Calculations on Sc2Ni2In (space group P4/mbm) with DFT (r2SCAN) yield an E_f of -0.5 eV/atom.

Calculations on Cu2HgSnSe2S2 (space group C2) with DFT (r2SCAN) yield a V/N of 23 Å³ per atom.

With DFT (r2SCAN), we obtain for cubic intermetallic Nb3W5 (space group #229) a density of 15.04 g/cc, an E_hull (compound itself excluded from the hull) of 13 meV atom⁻¹, a cohesive energy E_c of 7.44 eV/atom and a Fermi-level density of states of 0.44 per eV per atom.

Calculations on cubic yttrium gallium nitride Y3GaN (space group #221) with DFT (r2SCAN) yield a magnetization M of 0.0 μB/atom.

With DFT (r2SCAN), we obtain for cubic intermetallic ScMo2 (space group #227) a ρ(300 K) of 23 uOhm cm.

With r²SCAN+DMFT at 600 K with J = 0.95 eV and a fixed double counting, we obtain for Fe13Pt3 (space group Pm-3m) (j: 0.95, double counting: fixed, bands: r2scan, kelvin: 600) a resistivity change with the assumed scattering rate scaled by 0.1 of 8 %, a S²σ (paramagnetic, DMFT, T = 600 K) of 0.0 μW/(cm K²) and a paramagnetic DMFT electronic thermal conductivity at 600 K of 15.9 W/mK.

Calculations on the (112) surface of LaTiO2N (space group I212121) with DFT (r2SCAN) yield a γ_surf of 1.4 J/m2.

Calculations on orthorhombic lanthanum niobium oxide La3NbO7 (space group #63) with hybrid DFT (HSE06) yield a V/N of 15 Å³ per atom. In the lab, it shows a volume of 15.01 Å³/atom (diffraction).

Calculations on CsMgVF6 (space group Imma) (temperature: 300) with hybrid DFT (HSE06) yield a four-phonon scattering fraction for heat-carrying phonons at 300 K (BTE, HSE06) of 19.9 % and a phonon MFP at 50% of cumulative κ_L at 300 K from the HSE06 Boltzmann transport equation of 1.9 nm.

Calculations on rhombohedral CdAlSbTe (space group #160) with strained cells' stresses (r²SCAN) yield a longitudinal elastic modulus (AMSET input) of 77 GPa.

With phonons alone in r²SCAN, at 300 K, we obtain for orthorhombic intermetallic Ho3Cu6Sn5 (space group #71) an electron mean free path λ at 300 K (r2SCAN) of 9.6 nm.

Calculations on tetragonal KTl(CN)4 (space group #88) with DFT (r2SCAN) yield a density of 2.79 g/cc, an E_hull (compound itself excluded from the hull) of 493 meV atom⁻¹ and a cohesive energy E_c of 4.92 eV/atom.

Calculations on tetragonal ordered MgTe0.8S0.2 (space group #82) with r²SCAN+rVV10 yield a magnetization M of 0.0 μB/atom.

Calculations on tetragonal manganese iron zinc nitride Mn2FeZnN (space group #123) with DFT (r2SCAN) yield a rigidity modulus of 80 GPa and an E-modulus of 202 GPa.

Calculations on hexagonal intermetallic WRu3 (space group #194) with DFT-PBEsol yield a ρ(300 K) of 23 uOhm cm.

With DFT (r2SCAN), we obtain for rhombohedral calcium lanthanum nitride CaLa2N (space group #166) (treated as non-magnetic) an E_f of -0.7 eV/atom.

With DFT (r2SCAN), we obtain for monoclinic intermetallic Ba3Au8 (space group #12) a V/N of 27 Å³ per atom.

With DFT (r2SCAN), we obtain for MgNiCu (space group Cmcm) a V/N of 14 Å³ per atom.

With r²SCAN with independent particles and HSE06's gap, at 589 nm, we obtain for triclinic LiCdBO3 (space group #2) (gap: HSE06, wavelength: 589, thickness: 500) a refractive index at 589 nm (for photon energies below the direct gap) of 1.75 and a Δn at 589 nm (for hν < direct E_g) of 0.080.

With r²SCAN+rVV10, we obtain for trigonal bismuth tin sulfide Bi2Sn2S5 (space group #164) an E_f of -0.4 eV/atom.

With r²SCAN+rVV10, we obtain for cubic ordered Mg0.75Cd0.25S (space group #221) an E_f of -1.4 eV/atom.

With Boltzmann equation in r²SCAN, we obtain for tetragonal ordered Sr0.8Ca0.2O (space group #87) an average phonon linewidth-to-frequency ratio at 600 K from the Boltzmann transport equation with r2SCAN of 9.56 %.

With DFT (r2SCAN), we obtain for orthorhombic scandium niobium silicide Sc2Nb3Si3 (space group #38) a ρ(300 K) for 8 nm × 8 nm wire (r2SCAN, SOC-corrected where applicable) of 61.6 uOhm cm, an electron momentum relaxation time at 300 K (Drude model) of 16.9 fs, a phonon-limited resistivity at 77 K from the Ziman formula (r2SCAN, including any spin-orbit correction) of 8.60 uOhm cm, a r2SCAN plasma frequency of 2.02 eV, a temperature coefficient of the phonon-limited resistivity at 300 K (r2SCAN, with any spin-orbit correction) of 0.383 % per K and a resistivity along the most resistive direction divided by that along the least resistive (r²SCAN, any spin-orbit correction included) of 3.08.

Calculations on tetragonal ordered CdTe0.25Se0.25S0.5 (space group #82) (temperature: 300) with DFT (r2SCAN) yield a c-axis lattice thermal conductivity at 300 K from the Boltzmann transport equation with r2SCAN of 4.80 W/mK.

Calculations on Y2B3 (space group Cmcm) with DFT (r2SCAN) yield a bulk elastic modulus of 90 GPa.

Calculations on monoclinic Li2BeSiO4 (space group #7) with hybrid DFT (HSE06) yield a magnetization M of 0.0 μB/atom.

Calculations on tetragonal niobium nitride Nb4N5 (space group #87) with isotropic Eliashberg theory in PBEsol yield an isotropic Eliashberg T_c of 8.5 K.

With DFT (r2SCAN), we obtain for tetragonal intermetallic Ti2VPd(110) (space group #123) a vacuum work function of 4.1 eV.

With r²SCAN+rVV10, we obtain for tetragonal Bi2CdO2Se2 (space group #115) a magnetization M of 0.0 μB/atom.

Calculations on rhombohedral Mn3TeO6 (space group #148) with r²SCANh yield a max. atomic moment of 4.18 Bohr magnetons, a saturation magnetization of 0.00 T and a FM stabilisation energy against the most favourable competing order of -18 meV per magnetic atom.

Calculations on rhombohedral CdAl4As4S (space group #160) with Slack's formula on r²SCAN's elastic constants yield a Slack-model lattice thermal conductivity κ_L at 300 K of 6.2 W/mK.

With DFT (r2SCAN), we obtain for Zr3ZnO (space group Cmcm) a V/N of 17 Å³ per atom.